Simulation summary

| Compound | Space group | Case | measured | Method | Remark | Result |
|---|---|---|---|---|---|---|
| Ru2PtNi | P4/mmm | [100] axis strained uniaxially by -1.2% | - | PBE | - | volume 13.6 A^3/atom |
| CdZn5S6 | P3m1 | +1% biaxial strain in the (0001) plane | - | PBE | - | volume 21.4 A^3/atom |
| ordered Sc0.5Al0.5N | P3m1 | [11-20] axis strained uniaxially by +3.6% | - | PBE | - | computed bandgap energy 3.03 eV |
| ZrTa2C3 | P-3m1 | - | - | PBEsol | - | E_form -0.80 eV/atom |
| InAlBN3 | P3m1 | - | - | PBE | - | me* 0.26 m₀ |
| GeSi2O6 | C2 | [001] axis strained uniaxially by +1.5% | - | PBE | - | computed minimum direct band gap 4.723 eV |
| Sc3FeBC3 | Cm | - | - | PBE | - | average DOS within approximately ±0.2 eV of the Fermi level 0.494 states/eV per atom; spin polarisation near the Fermi level -15.20 %; largest local spin magnetic moment μ_spin 1.116 Bohr magnetons |
| BaMnSbBi | I4/mmm | - | - | HSE06 | - | largest local spin magnetic moment μ_spin 4.348 Bohr magnetons |
| B20 NiSi | P213 | - | bulk modulus 161 GPa (powder, diamond anvil cell XRD at room temperature) | PBE | - | B0 180 GPa |
| YSc2In2N5 | Imm2 | under biaxial strain of -1% in the (001) plane | - | r2SCAN | - | a 3.252 Å; b 4.634 Å; c-axis lattice parameter 16.44 Å; density 6.415 g/cm^3; mean nearest-neighbour distance 2.278 Å; shortest Sc nearest-neighbour distance 2.255 Å |
| In2MnSnTe4 | I-42m | - | - | HSE03 | - | computed bandgap energy 0.00 eV |
| ordered GeSe0.5S0.5 | Pmc2_1 | under biaxial strain of -1.2% in the (001) plane | unstrained GeSe0.5S0.5 (alloy, Pnma): band gap 1.38 eV (polarised absorption and photoreflectance) | HSE06@PBE | - | computed bandgap energy 1.19 eV |
| ScPb2TaO6 | Amm2 | - | - | rev-vdW-DF2 | - | computed bandgap energy 2.85 eV |
| ordered Ge1.5Sn1.5N4 | Pm | [001] axis strained uniaxially by -2% | - | PBE | - | longest N–X distance (X = first-shell neighbor) 2.074 Å; average strain perpendicular to the loading direction 0.560 % |
| CuSb2GaSe5 | P3m1 | - | - | PBE+D3(BJ) | - | average DOS within approximately ±0.2 eV of the Fermi level 0.205 states/eV per atom |
| TiAlC2 | P4/mmm | - | - | PBEsol | - | average DOS within approximately ±0.2 eV of the Fermi level 0.518 states/eV per atom; Fermi-surface average of vF 4.282 10⁵ m/s; GH 114.6 GPa; isotropic Young's modulus in the Voigt–Reuss–Hill (VRH) scheme 293.9 GPa; elastic tensor component C11 396.3 GPa; elastic tensor component C12 167.8 GPa |
| Pb2OF2 | C2/m | on the lattice of Sn2OF2 | - | LDA | - | computed minimum direct band gap 2.565 eV |
| VWN2 | P-6m2 | - | - | PBEsol | - | E_form -0.89 eV/atom |
| PbSnTi2O6 | P4/mmm | - | - | PBEsol | - | E_form -2.32 eV/atom |
| ordered Sn0.5Si0.5O2 | P2_1 | - | - | PBE | doubtful: it includes the strain energy of another functional's geometry | E_form -1.90 eV/atom |
| AgCu | P4/mmm | [001] axis strained uniaxially by +3% | - | PBEsol | - | average DOS within approximately ±0.2 eV of the Fermi level 0.270 states/eV per atom; Fermi-surface average of vF 10.30 10⁵ m/s |
| CsTlNb2O7 | P4/mmm | at 8 GPa | - | PBEsol | - | average DOS within approximately ±0.4 eV of the Fermi level 0.250 states/eV per atom |
| Ti3Ni4 | R-3 | sheared by +3.38% between the [11-20] and [1-100] axes | - | r2SCAN | - | average DOS within approximately ±0.4 eV of the Fermi level 0.786 states/eV per atom; strain energy 1.975 meV per atom; shearing stress 1.418 GPa |
| Cs2GeBrI5 | I4mm | - | - | LDA | without LO-TO splitting | highest phonon wavenumber at q = 0 (without LO–TO splitting) 185 cm^-1 |